In the lab, unstrained LaScO3 (Pnma) shows a band gap of 6.0 eV (onset of optical conductivity). Within LDA, orthorhombic lanthanum scandate in Pnma (+2.4% strain applied along the [010] axis) is found to have a calculated smallest direct gap of 3.829 eV.
Within HSEsol, orthorhombic AgNi₅ in Pmmm (using the AgCu₅ cell parameters) is found to have a density of states within about 0.2 eV of the Fermi level of 0.298 states/eV per atom, a spin polarisation near the Fermi level of -24.95 % and a largest spin moment on one atom of 0.940 μB.
Experiment gives unstrained SiO2 (P3121) a volume of 12.62 Å³/atom (diffraction). β-cristobalite SiO2 in I-42d (+0.8% biaxial strain in the (001) plane) was studied in HSE06, where its volume equals 16 Å³/atom.
Within r2SCAN+D3(BJ)-ATM, tetragonal K₅LiO₂Po in P4/mmm is found to have a lowest optical phonon at the zone centre (negative if imaginary) of 69.54 cm⁻¹, a mean electronic relative permittivity of 3.327 and a long-wavelength refractive index (mean over directions) of 1.824.
Within SG4, Cu3Zn2Al in Cmmm is found to have a formation energy of -0.2 eV/atom.
monoclinic Hg₂Te₂SeS₃ in Cm was studied in HSE06+D3, where its calculated band gap equals 1.2 eV.
orthorhombic boron selenide (B₂Se₃) in Cmc2₁ was studied in r2SCAN, where its static dielectric constant equals 9.
Within HSE12s, trigonal CaCo₂O₆ in P3̄1m (+2.25% strain applied along the [112̄0] axis) (remark: doubtful) is found to have a calculated band gap of 1.8 eV.
tetragonal CaLa₂GeN in P4/mmm (using the CaLa₂SnN cell parameters) was studied in PET-MAD-S 1.6 (machine-learned potential), where its lowest optical phonon at the zone centre (negative if imaginary) equals 53.39 cm⁻¹.
cubic HfPtSi in F4̄3m was studied in PET-MAD-S 1.6+D3(BJ) (machine-learned potential), where its formation energy equals -1.1 eV/atom.
Within AM05, rhombohedral CsBrF₂ in R3̄m is found to have a volume of 32 Å³/atom.
tetragonal BaPt₂Zn₂ in I4/mmm was studied in HSE06, where its density of states within about 0.2 eV of the Fermi level equals 0.267 states/eV per atom.
monoclinic Mg₂BeTe₃ in Cc was studied in r2SCAN, where its lowest optical phonon at the zone centre (negative if imaginary) equals 49.82 cm⁻¹.
Within HSE06, tetragonal WNi₃In₂ in P4/mmm (using the WNi₃Mg₂ cell parameters) is found to have a calculated band gap of 0.0 eV.
rhombohedral CdGaSbSe in R3m (using the CdGaAsSe cell parameters) was studied in MS2, where its calculated band gap equals 0.7 eV.
rhombohedral In₃Ga₂P₃Bi₂ in R3m was studied in HSE06, where its density of states within about 0.2 eV of the Fermi level equals 0.165 states/eV per atom.
Within r2SCAN, monoclinic Y₂H₂SOSe₂ in Pm is found to have a formation energy of -1.7 eV/atom.
Within vdW-DF-cx, rhombohedral Sr₂CdCu in R3m is found to have a volume of 33 Å³/atom.
Within HSE06, Ti2PdTe3Se3 in R3 is found to have a calculated smallest direct gap of 0.846 eV.
LiBeP in F-43m was studied in PBEsol, where its bulk modulus equals 79 GPa.
Within MACE-MPA-0 (machine-learned potential), Pb4SnSe2Te3 in R3m (-4.5% biaxial strain in the (0001) plane) is found to have an energy relative to the unstrained cell of 23.04 meV/atom and a mean in-plane stress, positive in tension of -2.504 GPa.
trigonal HfZr₂S₅Se in P3m1 was studied in mBEEF, where its mean electron effective mass equals 0.71 m_e.
Within optB88-vdW, tetragonal RbNaMg₂As₂ in P4mm is found to have a hole mass (harmonic mean over directions) of 0.645 m_e.
monoclinic MgCd₂O₃ in Cc was studied in MACE-MPA-0 (machine-learned potential), where its volume equals 15 Å³/atom.